With MACE-MPA-0 (machine-learned potential), we obtain for orthorhombic Pb₂SSe₂Sn [Immm] a mean atomic volume of 28.5 A^3/atom.
Calculations on monoclinic Ge₂MoSi₂Ta [Cm] with WC yield a density of states at the Fermi energy of 0.274 states/eV per atom.
Experiment gives Al2Cu (θ, I4/mcm) at ambient pressure a density of 4.36 g/cm³. Experiment gives Al2Cu (θ, I4/mcm) at ambient pressure a = 6.067, c = 4.877 Å. With GGA-PBEsol, we obtain for khatyrkite (Al₂Cu) (under 6 GPa) a unit-cell parameter a of 5.899 Å, a lattice parameter c of 4.752 Å, a density ρ of 4.721 g cm⁻³, an average nearest-neighbor distance of 2.470 Å, a shortest Cu–neighbor distance in the first coordination shell of 2.376 Å and a maximum first-shell bond length around copper of 2.518 Å.
Calculations on tetragonal AsIn₂Sb [P-4m2] with BLYP yield a mean atomic volume of 35.1 A^3/atom.
With GGA-PBE, we obtain for rhombohedral Hf₂O₁₀Ti₃ [R-3m] (under 10 GPa) a unit-cell parameter a of 3.475 Å, a lattice parameter c of 41.47 Å, a density ρ of 7.590 g cm⁻³, an average nearest-neighbor distance of 2.053 Å, a shortest Ti–neighbor distance in the first coordination shell of 1.984 Å and a maximum first-shell bond length around titanium of 2.104 Å.
Calculations on Pb3LaTa3O12 [R3m] (+2% uniaxial strain along [0001]) with GGA-PBEsol yield a mean atomic volume of 13.3 A^3/atom.
With GGA-PBEsol, we obtain for La2ScAlO6 [C2/m] a hole effective mass (harmonic mean over directions) of 1.422 m_e.
With PET-OMAD-S (machine-learned potential), we obtain for Ta4WVC6 [P3m1] (remark: without LO-TO splitting) an ω_max(Γ) of 708 cm-1.
With r2SCAN+D3(BJ)-ATM, we obtain for trigonal AlGaP₂ [P3m1] a hole effective mass (harmonic mean over directions) of 0.348 m_e.
Experiment gives Co (P63/mmc) a shear modulus of 76.3 GPa, a Young's modulus of 206.84 GPa (tension) and a C11 of 307.1 GPa (hexagonal, single crystal, adiabatic). With GGA-PBEsol, we obtain for hcp Co a density of states within about 0.2 eV of the Fermi energy of 0.839 states/eV per atom, a ⟨vF⟩ of 3.784 10⁵ m/s, a spin polarization P close to the Fermi level of -61.18 %, an isotropic shear modulus μ (Hill approximation) of 121.0 GPa, a VRH-averaged elastic modulus E of 311.4 GPa and an elastic stiffness constant C11 of 412.9 GPa.
With GGA-PBEsol, we obtain for orthorhombic AuIn₄ [Ccce] (-1% biaxial strain parallel to (010)) a density of states within about 0.2 eV of the Fermi energy of 0.379 states/eV per atom and a mean in-plane stress σ∥ (positive = tensile) of -0.727 GPa.
In the lab, unstrained O3W (P4/nmm) shows a volume of 13.83 Å³/atom (diffraction). With LDA, we obtain for tetragonal O₃W [P4/nmm] (+1.6% biaxial strain parallel to (001)) a mean atomic volume of 13.9 A^3/atom.
With MACE-MPA-0 (machine-learned potential), we obtain for trigonal CdIn₅Li₆ [P3m1] (-1.6% biaxial strain parallel to (0001)) a ΔE vs. the undeformed cell of 2.895 meV/atom and a mean in-plane stress σ∥ (positive = tensile) of -1.517 GPa.
With GGA-PBE, we obtain for tetragonal HfO₄Zr [I4₁/a] a relative total energy (R-3m phase taken as zero) of -35.35 meV/atom.
With LAK, we obtain for trigonal Ga₂InO₆Y [P-3m1] ((0001) biaxial strain, ε∥ = +3%, ε⊥ = 0) a calculated band gap of 2.31 eV.
Calculations on tetragonal O₆SnSr₂Ti [P4/mmm] with mBJ (remark: doubtful) yield a hole effective mass (harmonic mean over directions) of 1.354 m_e.
Calculations on inverse perovskite InNTi₃ with GGA-PBE yield a mean atomic volume of 14.8 A^3/atom.
With r²SCAN, we obtain for ZrNb5CN5 [P3m1] (at 8 GPa) a density of states within about 0.4 eV of the Fermi energy of 0.379 states/eV per atom.
As measured, unstrained Li2O (Fm-3m) has an optical gap of 6.6 eV (optical absorption). Calculations on antifluorite Li₂O (-2% biaxial strain parallel to (111)) with PBE+D3(BJ) yield a calculated band gap of 5.14 eV.
Calculations on CdCu5 [P6/mmm] with r²SCAN yield a formation energy of 0.08 eV per atom.
Experimentally, Mg0.5Zn0.5O (alloy) has a band gap of 4.5 eV (film). With LDA, we obtain for tetragonal MgO₂Zn [P4/mmm] (uniaxial strain ε = +2% along [100]) a calculated band gap of 1.64 eV.
Calculations on monoclinic GeN₄SnZn₂ [Pc] (uniaxial strain ε = -0.75% along [001]) with GGA-PBE yield a mean atomic volume of 12.8 A^3/atom.
Calculations on tetragonal Li₂MgNb₂O₇ [I4/mmm] with SevenNet-l3i5+D3(BJ) (machine-learned potential) yield a formation energy of -2.35 eV per atom.
Calculations on orthorhombic N₂SiZn with GGA-PBEsol yield a CBM effective mass of 0.33 m_e.
With SevenNet-l3i5 (machine-learned potential), we obtain for monoclinic AuH₄Li₃O₄ [Cm] a formation energy of -1.23 eV per atom.
With GGA-PBEsol, we obtain for NbMo5N6 [P-3m1] a density of states within about 0.4 eV of the Fermi energy of 0.469 states/eV per atom.
Calculations on trigonal SSeZn₂ [P3m1] (+2% biaxial strain parallel to (0001)) with r²SCAN yield a lowest zone-center optical phonon frequency (negative if imaginary) of 64.36 cm-1.
Calculations on Eu4Al2Si3 [P63/mmc] with PBE+U yield a formation energy of -0.25 eV per atom.
Calculations on CdZn7S8 [P3m1] (+3.6% shear strain between [0001] and [1-100]) with GGA-PBE yield a lowest zone-center optical phonon frequency (negative if imaginary) of 28.96 cm-1, a mean high-frequency relative permittivity of 6.004 and an orientationally averaged refractive index in the long-wavelength limit of 2.450.
Calculations on FePtNi2 [Pmma] (-1.2% uniaxial strain along [100]) with GGA-PBEsol yield a maximum first-shell bond length around iron of 2.767 Å and a ⟨ε⊥⟩ of 0.361 %.
In experiments on unstrained Mo2B (I4/mcm), the volume is 12.15 Å³/atom (diffraction). With MACE-MPA-0 (machine-learned potential), we obtain for tetragonal Mo2B [I4/mcm] (+2% biaxial strain in the (001) plane) a mean atomic volume of 12.2 A^3/atom.
When BrNa (Fm-3m) at ambient pressure is measured, the volume is 26.64 Å³/atom (diffraction). Calculations on rock salt BrNa [Fm-3m] (under 3 GPa) with r²SCAN yield a mean atomic volume of 23.5 A^3/atom.